DFT results

At the PET-OMat-S+D3(BJ) (machine-learned potential) level, CsKGe2Cl6 (P4/mmm) shows a lowest optical-branch frequency at the BZ center (negative for an imaginary mode) of -108.7 1/cm.

At the GGA-PBEsol level, CuV2O6 (P-1) (+1.5% biaxial strain in the (010) plane) (remark: doubtful) shows an average in-plane normal stress (+ tensile, − compressive) of 2.799 GPa.

At the GGA-PBE level, Ti3Co3GeSi2 (P-62m) shows an a of 6.046 Å, a c-axis length of 3.773 Å, a density ρ of 6.245 g/cc, a mean nearest-neighbour (NN) spacing of 2.418 Å, a minimum distance from Ge to its nearest neighbors of 2.412 Å and a d_max from Ge to its first coordination shell of 2.671 Å.

According to revPBE, WO3 (P-42_1m) has an atomic volume of 14.6 A^3/atom. Measurements on WO3 (P21/c) find a volume of 13.24 Å³/atom (diffraction).

At the GGA-PBE level, MgZn3O4 (Pm) shows a computed minimum direct energy gap of 1.249 eV. Experiment gives MgZn3O4 (alloy, P63mc) a band gap of 3.83 eV (film, optical absorption).

At the r²SCAN level, Mn3O4 (Fdd2) (remark: doubtful: it includes the strain energy of another functional's geometry) shows a formation energy per atom of -2.02 eV/atom. Measurements on Mn3O4 (spinel) find a formation enthalpy of -331.4 kcal/mol (298 K).

According to rSCAN, ReMoO6 (Imma) (at 4.5 GPa) has an electronic DOS in a window of about ±0.4 eV centered on the Fermi energy of 0.179 states/eV per atom.

At the PBE0@PBE level, LaYAl2O6 (R32) (+1.5% biaxial strain in the (10-10) plane, other dimensions held) (remark: doubtful: the cells may differ in a second way, such as a distortion that only some of them made, so their differences needn't come from the stated change) shows a computed band gap of 6.92 eV.

According to r²SCAN, Pt4Si3Ge (Pm) (-3% biaxial strain in the (001) plane) has an atomic volume of 15.0 A^3/atom.

According to LDA, MoSSe (P-6m2) (P-6m2 order with 5% unlike pairs) (remark: doubtful: it includes the strain energy of another functional's geometry) has a configurational energy (P3m1 ordering taken as zero) of 0.328 meV/atom.

At the GGA-PBE level, Sc7InN8 (C2/m) (-1% biaxial strain in the (010) plane) shows a hole effective mass (harmonic mean over directions) of 0.406 m₀, a strain energy of 3.254 meV/atom and an average in-plane normal stress (+ tensile, − compressive) of -4.528 GPa.

According to GGA-PBE, ScInAl2N4 (P2/m) (+1% biaxial strain in the (001) plane) has a strain energy of 3.042 meV/atom and an average in-plane normal stress (+ tensile, − compressive) of 4.830 GPa.

At the PET-OMat-S (machine-learned potential) level, Ta4Si3Ge (Pmmm) shows a bulk elastic modulus of 168 GPa.

According to GGA-PBEsol, LuAuSn (P6_3mc) (at 6 GPa) has a volume change of -5.685 %.

At the GGA-PBE level, rock-salt TiN (Fm-3m) (-3% biaxial strain in the (001) plane) shows a density ρ of 5.624 g/cc, a mean nearest-neighbour (NN) spacing of 2.060 Å, a minimum distance from Ti to its nearest neighbors of 2.060 Å, a d_max from Ti to its first coordination shell of 2.152 Å and an out-of-plane strain ε_⊥ for the (001) orientation of 1.355 %. Experiment gives unstrained TiN (Fm-3m) a density of 5.43 g/cm³ (theoretical (fully dense) value).

According to HSE, PbAs2O2Te2 (R-3m) has a computed band gap of 0.99 eV.